Calculated properties

| Crystal | Symmetry | Functional | Result | experiment |
|---|---|---|---|---|
| Sr3UO6 | P21/c | r2SCANh | calculated least direct gap 3.58 eV; calculated band gap with spin-orbit coupling 3.23 eV; density 6.17 g/cm³; energy above competing phases 6 meV/atom | - |
| TlCu₂Te₂ | No. 139 | HSEsol | energy of formation -0.2 eV per atom | formation enthalpy = -94.31 kJ/mol (298 K, EMF of concentration cells) |
| VMoO2F4 | I4/m | r2SCAN+rVV10 | net moment 0.0 μB per atom | - |
| Cd₅Ni₂O₈ | No. 71 | DFT-r2SCAN | largest atomic moment 1.64 μB; magnetisation 0.00 T; lead of parallel spins over the best other order -13 meV per magnetic atom | - |
| Ba2YHO3 | P4/nmm | DFT-HSE06 | calculated band gap 4.6 eV | - |
| LuTa3B8 | P6/mmm | DFT-r2SCAN | shear modulus 230 GPa; Young's modulus 541 GPa | - |
| Cs₂PbHgF₆ | No. 225 | DFT-r2SCAN | density 6.28 g/cm³; energy above competing phases 0 meV/atom; cohesive energy 3.45 eV/atom | - |
| PaTc₂Sn | No. 225 | DFT-r2SCAN | volume 19 Å³ per atom | - |
| Ba₃Fe₂TeO₉ | No. 164 | r2SCAN+U | density 6.61 g/cm³ | - |
| Ag2TeS3 | Cc | DFT-HSE06 | calculated least direct gap 1.98 eV | - |
| cubic Zn₂Ti₃O₈ | - | r2SCANh | energy of formation -2.9 eV per atom | - |
| CsCr₅Se₈ | No. 12 | DFT-r2SCAN | hole mass in the heaviest direction 10.45 mₑ; density-of-states mass of the holes 2.27 mₑ; holes' distance to the next band at their edge 0.25 eV; holes' least distance to the next band, among the states near their edge 0.03 eV | - |
| SrFe(SO₄)₂ | No. 2 | PBEsol+U+V (U and V by linear response) | largest moment of an atom by PBEsol+U+V 3.47 μB | - |
| lithium strontium orthosilicate | No. 121 | DFT-PBE | net moment 0.0 μB per atom | - |
| hexagonal molybdenum phosphide | - | DFT-r2SCAN | centre of the filled Mo d states -3.38 eV | - |
| NaAlTe₂ | No. 140 | DFT-HSE06 | calculated band gap 2.0 eV | - |